How well do first-principles methods describe Ag6Ge2O7 (P21)?

Volume. Calculations give 14.54 Å³/atom with r2SCAN meta-GGA, 15.08 Å³/atom with HSE06 hybrid DFT, 14.24 Å³/atom with PET-OMAD-S (machine-learned potential), 14.28 Å³/atom with DFT (PBEsol) and 14.23 Å³/atom with r2SCAN+D3(BJ). Experiment gives 14.50 Å³/atom (diffraction).